At the HSE06 level, BeNa2S2 (Ibam) shows a theoretical bandgap energy of 4.74 eV.
At the HSE06 level, Ba2O5W (Pnma) shows a theoretical bandgap energy of 4.27 eV. Experimentally, it has a band gap of 3.9 eV (powder, UV-vis diffuse reflectance).
According to DD-r2SCANH with spin-orbit coupling, Cu3PS3Se (Pmn2_1) has a theoretical bandgap energy of 1.79 eV. Measurements on it find a band gap of 2.06 eV (photoelectrochemical analysis).
At the HSE06 level, Ba3Ho4O9 (R32) (remark: 4f levels left out) shows a theoretical bandgap energy of 4.81 eV.
At the r2SCAN+rVV10 level, CsLiAu2S2 (Cmme) shows a theoretical bandgap energy of 2.16 eV.
According to HSE06, Mn4FeCr3F20 (P-1) has a theoretical bandgap energy of 2.88 eV.
At the r2SCAN level, AsRuZr (P-62m) shows a theoretical bandgap energy of 0.00 eV. When it is measured, the band gap is 0 eV (a metal, no gap).
According to r2SCAN, Cs5Fe4S9 (C2/m) has a theoretical bandgap energy of 0.40 eV.